First-principles data

Crystal & Space group & System & Theory & Result & observed \\
\hline
Co4Al4GaGe & P-3m1 & 1 + 1 superlattice & r²SCAN & density 6.080 g/cm³; mean distance to the nearest neighbour 2.403 Å; lattice constant a 3.964 Å; lattice constant c 9.754 Å; mean distance from Ge to its 6 nearest neighbours 2.388 Å; mean distance from Ga to its 6 nearest neighbours 2.393 Å & - \\
InHf$_2$Mg & P4/mmm, no. 123 & - & HISS & density of states within about 0.4 eV of the Fermi level 0.624 states/eV per atom & - \\
Pt$_4$Ta$_2$Zr$_2$SiGe$_3$ & Pm, no. 6 & 1 + 1 superlattice & GGA-PBEsol & volume 16.0 Å³/atom & - \\
Sn$_2$Au$_2$Sr & P4/nmm, no. 129 & - & vdW-DF2 & density of states within about 0.4 eV of the Fermi level 0.420 states/eV per atom & - \\
PbCdP$_2$ & I$\bar{4}$2d, no. 122 & - & GGA-PBEsol & volume 26.5 Å³/atom & - \\
NbNiPt & Pmmm & 1 + 1 superlattice & BLYP & volume 15.4 Å³/atom & - \\
InSc$_3$S$_6$ & R3, no. 146 & - & PET-OMat-S (machine-learned potential) & elastic constant C44 33.18 GPa; Poisson's ratio (Hill average) 0.327; longitudinal speed of sound in a polycrystal 5.909 km/s; transverse speed of sound in a polycrystal 2.995 km/s; elastic Debye temperature 358.2 K & - \\
wurtzite ZnO & P63mc & - & rigid-ion Morse (force field) & shear modulus (Hill average) 39.18 GPa; Young's modulus (Hill average) 108.2 GPa; elastic constant C11 213.2 GPa; elastic constant C12 140.1 GPa; elastic constant C13 121.1 GPa; elastic constant C33 178.0 GPa & shear modulus = 46.8 GPa (zincite, 298 K, isotropic average), Young's modulus = 122 GPa (hexagonal, polycrystal, 293 K), C11 = 209.7 GPa (single crystal, 300 K), C12 = 120 GPa (zincite, single crystal, 298 K), C13 = 106.1 GPa (wurtzite, 298 K), C33 = 210.9 GPa (zincite, single crystal, 298 K) \\
SnFe$_4$Mn$_2$Si & P4/mmm, no. 123 & 1 + 1 superlattice & PET-OMat-S (machine-learned potential) & bulk modulus 169 GPa & - \\
PbSnTeSe & Cm & - & rev-vdW-DF2 & electron effective mass 0.20 m_e & - \\
PbBaBr & R$\bar{3}$m, no. 166 & - & SevenNet-l3i5 (machine-learned potential) & formation energy -1.36 eV/atom & - \\
PbTlSeBr & R3m & - & r²SCAN+rVV10 & volume 32.4 Å³/atom & - \\
Nb$_2$InScO$_8$ & P2, no. 3 & 1 + 1 superlattice & r²SCAN & volume 11.9 Å³/atom & - \\
rhombohedral perovskite CuLaO$_3$ & - & - & HSE & calculated band gap 0.00 eV & - \\
D03 GaFe$_3$ & - & - & AM05 & density of states within about 0.4 eV of the Fermi level 0.978 states/eV per atom; spin polarisation near the Fermi level -27.10 %; largest spin moment on one atom 2.397 μB & ordered moment = 1.5 μB (for Fe, 298 K, site A) \\
Hf2NiCu3Al2 & P3m1 & - & PET-OMat-S (machine-learned potential) & formation energy -0.41 eV/atom & - \\
Hf2RuRh & P4/mmm & 4 + 4 superlattice & GGA-PBEsol & density 13.89 g/cm³; mean distance to the nearest neighbour 2.785 Å; lattice constant a 3.193 Å; lattice constant c 26.31 Å; mean distance from Rh to its 8 nearest neighbours 2.808 Å; mean distance from Ru to its 8 nearest neighbours 2.778 Å & - \\
SrAuP & I-4m2 & - & HSE & calculated band gap 0.00 eV & - \\
Mo$_2$VSi$_3$C$_6$ & P3m1, no. 156 & - & r²SCAN & volume 11.4 Å³/atom & - \\
CdKTlO$_2$ & I4mm, no. 107 & - & HSE & formation energy -0.76 eV/atom & - \\
2H-Ag & - & - & HISS & bulk modulus 89 GPa & Ag (Fm-3m): bulk modulus = 105 GPa \\
In$_2$H$_2$SeS & P$\bar{1}$, no. 2 & 2 + 2 superlattice & HSE06+D3 & electron effective mass 0.29 m_e & - \\
GaInSe$_2$ & - & two-dimensional (2D) nanosheet, two layers, parallel, Se over Ga & SCAN & calculated band gap 1.36 eV & - \\
LaAmI6 & P-6 & 1 + 1 superlattice & v2-sregTM & largest spin moment on one atom 6.260 μB & - \\